Computed values

| Compound | Symmetry | Method | Calculated bandgap [eV] | experiment |
|---|---|---|---|---|
| ordered Ga₁.₅Al₀.₅O₃ | R3̄, no. 148 | DD-r2SCANH with spin-orbit coupling | 6.68 | Ga1.5Al0.5O3 (alloy, monoclinic beta, C2/m): band gap 5.15 eV (film, XPS energy loss onset) |
| F₆NaNbRb₂ | P2₁/c, no. 14 | HSE06 hybrid DFT | 2.28 | - |
| AsN₁₅Si₁₂ | P3, no. 143 | HSE06 hybrid DFT | 4.91 | - |
| alpha-LiFeO2-type InLiO₂ | - | DD-r2SCANH with spin-orbit coupling | 4.60 | optical gap 4.0 eV (from a Tauc plot, at an unstated temperature, by diffuse reflectance, on a powder) |
| KCuSe2 | P4/mbm | r2SCAN meta-GGA | 0.80 | - |
| O₄RhV | P2/c, no. 13 | r2SCAN+U | 0.00 | - |
| ordered Mg₅.₇₅Zn₀.₂₅SbAsN₂ | Amm2, no. 38 | HSE06 hybrid DFT | 1.58 | - |
| LiAlTe2 | P-4m2 | HSE06 hybrid DFT | 2.40 | - |